DFT results

[PET-OMAD-S (machine-learned potential)] tetragonal MgCdRh8Zn4Si2 [I4/mmm, No. 139], applied [001]–[100] shear of +1.5%: energy relative to the unstrained cell = 0.980 meV/atom, shear stress = 1.583 GPa
[optB88-vdW] fluorite-type PtSn2 [Fm-3m], +0.75% biaxial strain in the (111) plane: volume = 24 Å³ per atom [lab value: unstrained PtSn2 (Fm-3m): volume = 22.19 Å³/atom (diffraction)]
[MS-PBEl] Mn2Ni3 [R-3m] (remark: doubtful: it includes the strain energy of another functional's geometry): energy of formation = 0.1 eV per atom
[PBE0] orthorhombic CdHg2SSe2 [Imm2, No. 44]: calculated smallest direct gap = 1.007 eV
[DFT-PBEsol] UFeS3 [Cmcm], +1.6% uniaxial strain along [001]: longest distance from Fe to its first shell of neighbours = 2.287 Å, mean transverse strain = -0.728 %
[DFT-HSE06] cubic perovskite SrTiO3, applied [001]–[110] shear of +1.5%: calculated band gap = 3.3 eV [lab value: unstrained SrTiO3 (perovskite, Pm-3m): band gap = 3.3 eV]
[DFT-HSE06] trigonal HgSe [P3221, No. 154], uniaxial strain ∥ [1-100]: +1.6%: lattice constant a = 4.576 Å, lattice constant c = 9.914 Å, density = 7.825 g/cm³, mean distance to the nearest neighbour = 2.491 Å, shortest distance from Hg to its first shell of neighbours = 2.489 Å, longest distance from Hg to its first shell of neighbours = 2.494 Å [lab value: unstrained HgSe (sphalerite, F-43m): density = 8.25 g/cm³]
[DFT-HSE06] trigonal CdZn5Se2Te4 [P3m1, No. 156]: calculated band gap = 1.2 eV
[PET-OMat-S (machine-learned potential)] hexagonal WO3 [P6/mmm, No. 191], (11-20)-plane biaxial strain: -1%: energy relative to the unstrained cell = 4.680 meV/atom, mean in-plane stress, positive in tension = -4.842 GPa
[DFT-r2SCAN] rhombohedral Nb2V3Mo2 [R-3m, No. 166]: density of states within about 0.2 eV of the Fermi level = 1.134 states/eV per atom
[evGW0@r2SCAN] Mg4Se2I3Br [Cm]: calculated band gap = 4.3 eV
[DFT-HSE06] Cu2TeSe6 [P-31m]: energy of formation = 0.1 eV per atom
[SOGGA11] monoclinic V2Co3Ni [C2, No. 5]: volume = 12 Å³ per atom
[MACE-MPA-0 (machine-learned potential)] monoclinic Sr2Ni2SnSi3 [Cm, No. 8], uniaxial strain ∥ [100]: -1.5%: energy relative to the unstrained cell = 1.466 meV/atom, uniaxial stress, positive in tension = -1.564 GPa
[PET-OMat-S (machine-learned potential)] trigonal Ba2PbS3 [P-3m1, No. 164], P-3m1 ordering, 33% unlike pairs: volume = 31 Å³ per atom
[MACE-MPA-0 (machine-learned potential)] orthorhombic Li2TaNbO6 [Imm2, No. 44]: energy of formation = -2.7 eV per atom
[PBEsol+DMFT] rhombohedral TiCu2Al4 [R-3m, No. 166], in the unit cell of TiPt2Al4: largest lasting moment of a d shell in the paramagnet = 0.250 μB, largest instantaneous moment of a d shell = 1.723 μB, mass enhancement of the quasiparticles = 1.162
[DFT-r2SCAN] monoclinic PbHgSSe [P2/m, No. 10]: density of states within about 0.2 eV of the Fermi level = 0.218 states/eV per atom
[SevenNet-0 (machine-learned potential)] MnAu3Al [P21/m]: bulk modulus = 123 GPa
[SOGGA11-X] tetragonal Fr2NaLiTe2 [P-4m2, No. 115]: calculated band gap = 4.0 eV
[DFT-PBEsol] Ga4NAsSb2 [P3m1]: density of states within about 0.2 eV of the Fermi level = 0.231 states/eV per atom
[DFT (LDA)] BiSF [P63mc], on the lattice of BiSeF: hole mass (harmonic mean over directions) = 0.813 m_e
[DFT-HSE06] cubic AuRh7 [Fm-3m, No. 225], uniaxial strain ∥ [110]: -1.2%: volume = 14 Å³ per atom
[OFR2] rhombohedral Fe2ZnSn4 [R-3m, No. 166] (remark: not the ground state): calculated band gap = 0.0 eV